Simulation summary

crystal; symmetry; case; functional; remark; volume [Å³/atom]; lab value
Sr2PbMgNb2O9; P-3m1; at 5 GPa; PET-OMat-S (machine-learned potential); -; 13.0; -
C7Si; P3m1, trigonal; -; PET-MAD-S 1.6 (machine-learned potential); -; 6.8; -
PbCdBr4; P2/m; -; rev-vdW-DF2; -; 32.1; -
CsAgO; I4/mmm, tetragonal; input structure in space group I4/mmm; MACE-MPA-0 (machine-learned potential); -; 28.2; volume = 26.96 Å³/atom (diffraction)
Ba3ZrSn2O9; P4/mmm, tetragonal; -; SevenNet-0 (machine-learned potential); -; 14.9; -
MgZn4S4Se; R3m, rhombohedral; under uniaxial strain of +4.5% in the [0001] direction; GGA-PBEsol; doubtful: the cell isn't fully relaxed; 21.2; -
Mo3Co; P4/mmm, tetragonal; -; EAM (force field); -; 14.9; -
ZrTi7N4; Cm, monoclinic; (001) biaxial strain, ε = +1%; GFN1-xTB (tight binding); doubtful: it relaxed to a cell whose proportions differ from the given one's by over 8%; 12.4; -
GaAl2Sb2As; P3m1; +3% biaxial strain in the (10-10) plane; GGA-PBE; -; 29.0; -
HgZnSe2; R3m, rhombohedral; -; r²SCAN; -; 26.0; -
MgAuF3; Pm-3m, cubic; -; GGA-PBEsol; -; 12.1; -
PdNi3Si4; Pm; +2.25% biaxial strain in the (100) plane; PET-OMat-S (machine-learned potential); -; 13.1; -
Sc2CuSiN4; P-6m2, hexagonal; -; SevenNet-l3i5 (machine-learned potential); -; 11.4; -
In2GaPAs2; P3m1, trigonal; -; MACE-MPA-0 (machine-learned potential); -; 26.7; -
Na6CS; Pmmm; at 3 GPa; PET-MAD-S 1.6 (machine-learned potential); -; 23.5; -
ZrSnO4; Cmmm, orthorhombic; -; PET-OMat-S+D3(BJ) (machine-learned potential); -; 12.7; -
Sn2GeSiO8; Pmmm, orthorhombic; -; GGA-PBE; -; 10.8; -
hafnium germanate; P4/mmm, tetragonal; -; WC; -; 10.0; HfGeO4 (I41/a): volume = 10.34 Å³/atom (diffraction)
ScPb2NbO6; Pmm2, orthorhombic; (010) biaxial strain, ε = -4.5%; GGA-PBE; -; 13.7; -
CsCl-type TiCo; -; -; SevenNet-0 (machine-learned potential); -; 13.2; -
zirconium(IV) sulfide; P4_2/nmc, tetragonal; -; LDA; -; 19.6; -
Ti2TaVC4; C2/m, monoclinic; (001) biaxial strain, ε = -3%; GFN1-xTB (tight binding); -; 8.3; -
In2Ga2N3Sb; Amm2, orthorhombic; -; PET-OMAD-S (machine-learned potential); -; 17.3; -
NbSiC2; P3m1, trigonal; -; GGA-PBE; -; 12.4; -
ZrTiSi4; Pmmn, orthorhombic; (010) biaxial strain, ε = +1%; LDA; -; 15.1; -
willemite-II silicon nitride; -; -; PBE+D3(BJ); -; 9.7; Si3N4 (P63/m): volume = 10.40 Å³/atom (295 K, diffraction)
K2InBiI6; Fm-3m; -; PET-OMAD-S (machine-learned potential); -; 46.4; -
InAlO3; R3m; -1% biaxial strain in the (11-20) plane; AM05; -; 11.0; -
InAl2BP4; P3m1, trigonal; under uniaxial strain of +0.75% in the [0001] direction; GGA-PBEsol; -; 19.4; -
LiAgPbN2; P-4m2, tetragonal; -; PET-OMat-S (machine-learned potential); -; 15.7; -
carbon; R-3m, rhombohedral; under uniaxial strain of -1% in the [11-20] direction; LDA; -; 8.5; unstrained C (Fd-3m): volume = 5.67 Å³/atom (diffraction)
InGaP2; P3m1, trigonal; (0001) biaxial strain, ε = -2.4%; r²SCAN; -; 22.1; -